thortveitite-type Mg2As2O7 (+2% uniaxial strain along [010]) was studied in PET-OMat-S (machine-learned potential), where its volume per atom equals 12.4 A^3/atom. Experimentally, unstrained Mg2As2O7 (C2/m) has a volume of 11.77 Å³/atom (diffraction).
Ga2AlSb2P in Imm2 was studied in PET-MAD-S 1.6 (machine-learned potential), where its volume per atom equals 25.8 A^3/atom.
monoclinic Ag2CdSiSe3Te in Cm, no. 8 (at 0.5 GPa) was studied in r2SCAN, where its volume per atom equals 26.8 A^3/atom.
Within MACE-MPA-0 (machine-learned potential), hexagonal intermetallic SrAg3Al2 in P6/mmm, no. 191 (+3% uniaxial strain along [0001]) is found to have a volume per atom of 21.6 A^3/atom.
Within r²SCAN+rVV10, orthorhombic lead tin selenide PbSnSe2 in Amm2, no. 38 (+2% uniaxial strain along [010]) is found to have a volume per atom of 27.7 A^3/atom.
Within PBEsol, cubic beryllium iron germanide Be4FeGe in F-43m, no. 216 is found to have a volume per atom of 8.7 A^3/atom.
Within PBEsol, tetragonal rubidium copper manganese telluride RbCuMnTe2 in I-4m2, no. 119 is found to have a volume per atom of 27.6 A^3/atom.
Fe2AlB2 MAB phase (spins parallel) was studied in PBEsol, where its volume per atom equals 8.9 A^3/atom. When Fe2AlB2 (Cmmm) is measured, the volume is 9.28 Å³/atom (diffraction).